ZnCu in P63/mmc by PET-MAD-S 1.6 (machine-learned potential) → elastic stiffness c44 57.89 GPa, isotropic Poisson ratio (VRH) 0.306, longitudinal wave speed c_L in a polycrystal 4.626 km/s, polycrystalline shear wave velocity 2.446 km/s, θ_D from elastic constants 350.7 K; vs expt.: ZnCu (Pm-3m): Poisson's ratio 0.356 (298 K, adiabatic, Hill average of single-crystal elastic constants, ultrasonic); ZnCu (β' (CsCl type), Pm-3m): Debye temperature 252 K (Debye model fit to second-order Doppler shift, Mössbauer second-order Doppler shift)
NaCl-type YS, at a pressure of 1.5 GPa by DFT-LDA → elastic stiffness c44 26.63 GPa, isotropic Poisson ratio (VRH) 0.299, longitudinal wave speed c_L in a polycrystal 6.100 km/s, polycrystalline shear wave velocity 3.266 km/s, θ_D from elastic constants 402.7 K; vs expt.: YS (Fm-3m) at ambient pressure: C44 30 GPa, Poisson's ratio 0.284 (single crystal, isotropic average of ultrasonic single-crystal elastic constants), longitudinal speed of sound 5.794 km/s (single crystal, isotropic average of ultrasonic single-crystal elastic constants); YS (NaCl structure, Fm-3m) at ambient pressure: Debye temperature 387 K (from elastic constants, from measured elastic constants); YS (NaCl type, Fm-3m) at ambient pressure: transverse speed of sound 3181 m/s (polycrystal)
In2PSb in P-4m2 by DFT-LDA → elastic stiffness c44 33.90 GPa, isotropic Poisson ratio (VRH) 0.299, empirical-model Hv 4.009 GPa, longitudinal wave speed c_L in a polycrystal 4.094 km/s, polycrystalline shear wave velocity 2.192 km/s, θ_D from elastic constants 238.0 K
Rb in Im-3m, at a pressure of 4 GPa by DFT (PBEsol) → elastic stiffness c44 4.45 GPa, isotropic Poisson ratio (VRH) 0.415; vs expt.: Rb (bcc, Im-3m) at ambient pressure: Poisson's ratio 0.292; Rb (cubic, Im-3m) at ambient pressure: C44 1.71 GPa (single crystal, 170 K)
GaAl3N4 in P-4m2 by PET-OMAD-S (machine-learned potential) → elastic stiffness c44 157.9 GPa, isotropic Poisson ratio (VRH) 0.258, empirical-model Hv 16.71 GPa, longitudinal wave speed c_L in a polycrystal 9.199 km/s, polycrystalline shear wave velocity 5.257 km/s, θ_D from elastic constants 788.9 K
BInN2 in I-42d by PET-OMat-S (machine-learned potential) → elastic stiffness c44 160.8 GPa, isotropic Poisson ratio (VRH) 0.266, longitudinal wave speed c_L in a polycrystal 7.506 km/s, polycrystalline shear wave velocity 4.239 km/s, θ_D from elastic constants 655.6 K
HfTaNb2C4 in P4/mmm by MACE-MPA-0 (machine-learned potential) → elastic stiffness c44 173.7 GPa, isotropic Poisson ratio (VRH) 0.241, longitudinal wave speed c_L in a polycrystal 7.532 km/s, polycrystalline shear wave velocity 4.399 km/s, θ_D from elastic constants 641.3 K
rock-salt RbBr in Fm-3m by DFT (PBE) → elastic stiffness c44 4.19 GPa, isotropic Poisson ratio (VRH) 0.274, longitudinal wave speed c_L in a polycrystal 2.530 km/s, polycrystalline shear wave velocity 1.413 km/s, θ_D from elastic constants 133.5 K; vs expt.: C44 3.87 GPa (single crystal, 220 K), Poisson's ratio 0.297 (rock salt, single crystal, 300 K, Hill average of measured single-crystal constants, ultrasonic pulse), longitudinal speed of sound 2.587 km/s (NaCl structure, polycrystal, derived from elastic constants and density, VRH average), transverse speed of sound 1.387 km/s (rock salt, single crystal, 295 K, Hill average of single-crystal constants, ultrasonic pulse), Debye temperature 135 K (calorimetric)